[r²SCAN] Eu₃Cu₂P₃ (R3̄m): maximum local magnetic moment = 6.72 μ_B, net magnetization = 1.39 T, magnitude of the spin polarization at the Fermi level = 96 %, E(lowest non-FM order) − E(FM) = 9 meV per magnetic atom
[PBE] LiPdCrF₆ (P3̄1c): maximum local magnetic moment = 2.18 μ_B, net magnetization = 0.11 T, E(lowest non-FM order) − E(FM) = -130 meV per magnetic atom
[r²SCAN] CePt₂Si₂ (P4/nmm): maximum local magnetic moment = 0.86 μ_B, net magnetization = 0.00 T, magnitude of the spin polarization at the Fermi level = 0.0 %, E(lowest non-FM order) − E(FM) = -17 meV per magnetic atom
[r²SCAN] Rb₂OsTaO₆ (P6₃mc): maximum local magnetic moment = 1.25 μ_B, net magnetization = 0.00 T, E(lowest non-FM order) − E(FM) = -64.2 meV per magnetic atom
[r²SCAN] Th₃Co₃Sb₄ (I4̄3d): maximum local magnetic moment = 1.08 μ_B, net magnetization = 0.16 T, magnitude of the spin polarization at the Fermi level = 100 %, E(lowest non-FM order) − E(FM) = 22 meV per magnetic atom
[r2SCAN+U+rVV10] Cs₂MnPdCl₆ (P4/mmm): maximum local magnetic moment = 4.38 μ_B, net magnetization = 0.00 T, E(lowest non-FM order) − E(FM) = -63 meV per magnetic atom
[PBE] Ag2MnTeO6 (P-31c): maximum local magnetic moment = 2.37 μ_B, net magnetization = 0.00 T, E(lowest non-FM order) − E(FM) = -9 meV per magnetic atom
[r²SCAN] MnAlO(PO₄) (C2/m): maximum local magnetic moment = 4.02 μ_B, net magnetization = 0.00 T, E(lowest non-FM order) − E(FM) = -48 meV per magnetic atom
[r²SCAN] NpGa₂ (C2/m): maximum local magnetic moment = 3.83 μ_B, net magnetization = 0.00 T, magnitude of the spin polarization at the Fermi level = 0.0 %, E(lowest non-FM order) − E(FM) = -15 meV per magnetic atom [experiment: NpGa2 (P6/mmm): ordered moment 2.39 μB (for Np, Mössbauer spectroscopy and magnetization)]
[r²SCAN] LiMnNiGe (F4̄3m): maximum local magnetic moment = 3.80 μ_B, net magnetization = 0.97 T, magnitude of the spin polarization at the Fermi level = 37 %, E(lowest non-FM order) − E(FM) = 60.6 meV per magnetic atom
[r2SCAN+U] RbLi₂FeF₆ (R3̄) (remark: the magnetic order is undecided): maximum local magnetic moment = 4.09 μ_B, net magnetization = 0.39 T, E(lowest non-FM order) − E(FM) = 0.0 meV per magnetic atom
[r2SCAN+U+rVV10] Rb2FeCl6 (Fm-3m): maximum local magnetic moment = 3.78 μ_B, net magnetization = 0.20 T, magnitude of the spin polarization at the Fermi level = 99 %, E(lowest non-FM order) − E(FM) = 13 meV per magnetic atom
[r²SCAN] K₂Cu₂ZnO₄ (I4/mmm): maximum local magnetic moment = 0.49 μ_B, net magnetization = 0.00 T, E(lowest non-FM order) − E(FM) = -51 meV per magnetic atom
[PBEsol] Y₃Np₂Au₂In₄ (Pbam): maximum local magnetic moment = 2.18 μ_B, net magnetization = 0.00 T, magnitude of the spin polarization at the Fermi level = 0.0 %, E(lowest non-FM order) − E(FM) = -30 meV per magnetic atom
[r²SCAN] Sr₆Ni₂Sn (Immm): maximum local magnetic moment = 0.37 μ_B, net magnetization = 0.00 T, magnitude of the spin polarization at the Fermi level = 0.0 %, E(lowest non-FM order) − E(FM) = -3 meV per magnetic atom
[r²SCAN] Gd₃Co₁₃Ni₂ (P6/mmm): maximum local magnetic moment = 7.28 μ_B, net magnetization = 0.00 T, magnitude of the spin polarization at the Fermi level = 74 %, E(lowest non-FM order) − E(FM) = -58 meV per magnetic atom
[r²SCAN] GdSn₂ (Cmcm): maximum local magnetic moment = 7.18 μ_B, net magnetization = 0.00 T, magnitude of the spin polarization at the Fermi level = 0.0 %, E(lowest non-FM order) − E(FM) = -15 meV per magnetic atom
[r2SCAN+U] LVOP (P1): maximum local magnetic moment = 0.74 μ_B, net magnetization = 0.00 T, E(lowest non-FM order) − E(FM) = -1 meV per magnetic atom
[r2SCAN+U] manganese(IV) fluoride (P1̄) (remark: the magnetic order is undecided): maximum local magnetic moment = 3.16 μ_B, net magnetization = 0.58 T, magnitude of the spin polarization at the Fermi level = 100 %, E(lowest non-FM order) − E(FM) = 2.5 meV per magnetic atom
[r²SCAN] γ-sodium ferrite: maximum local magnetic moment = 3.53 μ_B, net magnetization = 0.00 T, E(lowest non-FM order) − E(FM) = -417 meV per magnetic atom [experiment: NaFeO2 (R-3m): saturation moment per atom 1.25 μB (in a saturating field, pulsed-field magnetization to 25 T); NaFeO2 (β, Pna21): ordered moment 4.2 μB (for Fe, 290 K)]
[r²SCAN] TiPtAl₂ (Cmcm): maximum local magnetic moment = 0.55 μ_B, net magnetization = 0.00 T, magnitude of the spin polarization at the Fermi level = 0.0 %, E(lowest non-FM order) − E(FM) = -10 meV per magnetic atom
[r2SCAN+rVV10] Cr2TeO6 (P42/mnm): maximum local magnetic moment = 2.35 μ_B, net magnetization = 0.00 T, E(lowest non-FM order) − E(FM) = -39 meV per magnetic atom [experiment: ordered moment 2.45 μB (for Cr, at 4.2 K, by neutron diffraction)]
[PBE] ZnCrSe₂ (I4̄2d): maximum local magnetic moment = 3.39 μ_B, net magnetization = 0.49 T, magnitude of the spin polarization at the Fermi level = 100 %, E(lowest non-FM order) − E(FM) = 62 meV per magnetic atom
[r2SCAN+U] LiAgCrF₆ (C2/c): maximum local magnetic moment = 2.38 μ_B, net magnetization = 0.44 T